Computed values

Task: estimate the DFT (PBEsol) result for tetragonal Cd3Mg4O7 [I4/mmm, #139] (on the lattice of Mg4Zn3O7).
Answer: calculated minimum direct band gap 1.796 eV

Task: estimate the vdW-DF-cx result for cubic spinel CdIn2O4 (+2% biaxial strain in the (110) plane, other dimensions held).
Answer: calculated minimum direct band gap 0.757 eV

Task: estimate the evGW0@r2SCAN result for orthorhombic F2HNa3 [Immm, #71] (+1.6% uniaxial strain along [001]).
Answer: calculated minimum direct band gap 9.607 eV

Q: What does DD-RSH-CAM+SOC give for rhombohedral BCl2O3RbZn2 [R32, #155] (at 3 GPa)?
A: The calculated minimum direct band gap is 8.522 eV.

Task: estimate the hybrid DFT (HSE06) result for trigonal F6NaRbZr [P312, #149].
Answer: calculated minimum direct band gap 9.317 eV

Task: estimate the hybrid DFT (HSE06) result for monoclinic O8Zn2Zr3 [C2/m, #12].
Answer: calculated minimum direct band gap 5.231 eV and harmonic mean of the directional hole effective masses 1.469 mₑ

Q: What does hybrid DFT (HSE06) give for orthorhombic ordered Zn0.25Hg0.75S0.75Te0.25 [Pmn2_1, #31]?
A: The calculated minimum direct band gap is 0.795 eV and the harmonic mean of the directional hole effective masses is 0.217 mₑ.

Q: What does Hartree-Fock give for Li2Nb2Se3S [P3m1] (-3% uniaxial strain along [11-20])?
A: The calculated minimum direct band gap is 5.768 eV.

Task: estimate the PBE0@PBE result for tetragonal KLiSe [P4/nmm, #129] (at 3 GPa).
Answer: calculated minimum direct band gap 4.796 eV

Task: estimate the HSEsol result for rhombohedral S2Zr [R-3m, #166].
Answer: calculated minimum direct band gap 2.409 eV

Q: What does GLLB-SC give for HfZr3F8 [R3m]?
A: The calculated minimum direct band gap is 2.775 eV.

Task: estimate the hybrid DFT (HSE06) result for trigonal CdF6SrZn [P312, #149] (-1% biaxial strain in the (0001) plane).
Answer: calculated minimum direct band gap 6.754 eV, ΔE vs. the undeformed cell 0.842 meV/atom and average in-plane stress (σ_xx + σ_yy)/2 (tensile > 0) -0.865 GPa

Task: estimate the DFT (PBEsol) result for monoclinic ordered FrAu3Se1.5S0.5 [Cm, #8].
Answer: calculated minimum direct band gap 1.638 eV

Q: What does hybrid DFT (HSE06) give for AuGaS2 [P42/m]?
A: The calculated minimum direct band gap is 4.286 eV.

Task: estimate the GW (G0W0@HSE06) result for tetragonal AgCuMgSnTe4 [I-4, #82] (+2% uniaxial strain along [001], other dimensions held).
Answer: calculated minimum direct band gap 0.825 eV

Task: estimate the RS-DDH result for trigonal CsCu3Se2 [P-3m1, #164].
Answer: calculated minimum direct band gap 2.934 eV

Q: What does hybrid DFT (HSE06) give for Cs2NaIrCl6 [Fm-3m] (-0.8% uniaxial strain along [110])?
A: The calculated minimum direct band gap is 3.071 eV.

Task: estimate the WC result for orthorhombic K2PtS2 [Immm, #71] (+3% biaxial strain in the (010) plane).
Answer: calculated minimum direct band gap 1.628 eV

Task: estimate the DD-r2SCANH result for tetragonal LiO4PZn [I-4, #82] (+1% uniaxial strain along [100], other dimensions held).
Answer: calculated minimum direct band gap 9.557 eV

Q: What does hybrid DFT (HSE06) give for AgBS2 [I-42d]?
A: The calculated minimum direct band gap is 3.169 eV.

Task: estimate the TPSSh result for SrCd2N2 [P-3m1] (on the lattice of SrCa2N2) (remark: doubtful: the k-mesh, or the interpolation on it, may be too coarse).
Answer: calculated minimum direct band gap 0.230 eV

Q: What does hybrid DFT (HSE06) give for orthorhombic ordered In0.8Al0.2P0.8As0.2 [Imm2, #44] (+1.5% biaxial strain in the (010) plane)?
A: The calculated minimum direct band gap is 1.389 eV, the ΔE vs. the undeformed cell is 4.913 meV/atom and the average in-plane stress (σ_xx + σ_yy)/2 (tensile > 0) is 2.067 GPa.

Task: estimate the GLLB-SC result for monoclinic Pb5Se6Zn [C2/m, #12].
Answer: calculated minimum direct band gap 1.623 eV

Task: estimate the LMBJ result for tetragonal GaO2SY [P4mm, #99] (on the lattice of YAlO2S).
Answer: calculated minimum direct band gap 4.303 eV

Q: What does DFT (LDA) give for palmierite-type Ba3Nb2O8?
A: The calculated minimum direct band gap is 4.510 eV.

Q: What does hybrid DFT (HSE06) give for SnSeS4 [P2/m] (at 4 GPa)?
A: The calculated minimum direct band gap is 2.080 eV.

Task: estimate the DFT (PBEsol) result for stannite BeCu2S4Sn (remark: doubtful: the gap is so narrow that the bands may be crossed or inverted).
Answer: calculated minimum direct band gap 0.034 eV

Task: estimate the N12 result for Ag2ScF5 [Immm].
Answer: calculated minimum direct band gap 2.099 eV

Q: What does hybrid DFT (HSE06) give for orthorhombic ordered Cs0.5Rb0.5AuO2 [Amm2, #38] (at 1 GPa)?
A: The calculated minimum direct band gap is 3.804 eV.

Q: What does GW (G0W0@HSE06) give for rhombohedral ordered W0.5Mo0.5Se2 [R3m, #160]?
A: The calculated minimum direct band gap is 2.138 eV.
Experimentally, W0.5Mo0.5Se2 (alloy, P63/mmc) has a smallest direct gap of 1.56 eV (optical absorption at room temperature).

Task: estimate the hybrid DFT (HSE06) result for trigonal B3P2Sb [P3m1, #156] (-1.5% biaxial strain in the (0001) plane).
Answer: calculated minimum direct band gap 2.489 eV

Task: estimate the hybrid DFT (HSE06) result for RbCa2TaO5 [Immm].
Answer: calculated minimum direct band gap 4.827 eV